DFT results

## AsPtSe in Pbcn
HSE06+D3 results
calculated band-gap energy: 1.76 eV

## Li4GaF7 in F-43m
r²SCAN+rVV10 results
density: 2.80 g cm⁻³
energy relative to the most stable decomposition products: 51 meV atom⁻¹
E_coh: 4.40 eV atom⁻¹

## Ba2S6Th in P4_2/nmc
r2SCAN results
volume: 27.4 Å³/atom
lab value: volume 26.68 Å³/atom (100 K, diffraction)

## Ca2Cu3 in Cmce
r2SCAN results
modulus of rigidity: 23 GPa
Young's modulus (Y): 62 GPa

## Cu16InLa15O48 in R3
r²SCAN+U results
bulk modulus: 171 GPa

## Mo3Al2C in P4132, (211) surface
r²SCAN+rVV10 results
vacuum work function: 4.16 eV

## O8Si2V3 in P2_1/c
r2SCAN results
volume: 10.9 Å³/atom

## OsAl in Pm-3m
r2SCAN results
density: 13.40 g cm⁻³
energy relative to the most stable decomposition products: 30 meV atom⁻¹
E_coh: 6.30 eV atom⁻¹
density of states at the Fermi level: 0.62 per eV per atom
lab value: density 13.288 g/cm³ (X-ray)

## SnB4O7 in Pmn21
r2SCAN results
magnetization M: 0.00 μB/atom

## MnP-type nickel monosilicide (012) surface, spin polarisation off
r2SCAN results
vacuum work function: 4.67 eV
lab value: NiSi (Pnma): work function 4.82 eV

## Ge2MnPd7 in I4/mmm
r2SCAN results
largest site-resolved magnetic moment: 4.27 μB
spontaneous magnetization: 0.00 T
absolute value of the spin polarization at E_F: 0.00 %
E(lowest non-FM order) − E(FM): -25 meV per magnetic atom

## aluminium monosulfide in R3m
HSE06 results
calculated min. direct gap: 3.30 eV

## CdMg2Te4Zn in I-42m
r²SCAN+rVV10 results
density: 4.71 g cm⁻³
energy relative to the most stable decomposition products: 9 meV atom⁻¹
E_coh: 2.84 eV atom⁻¹

## Cu7MoO48Y24 in P1
r²SCAN+U results
volume: 13.0 Å³/atom

## Fe19O48Si12 in P-1
r2SCAN results
volume: 10.9 Å³/atom

## CaP3 in C2/m
r²SCAN+rVV10 results
magnetization M: 0.00 μB/atom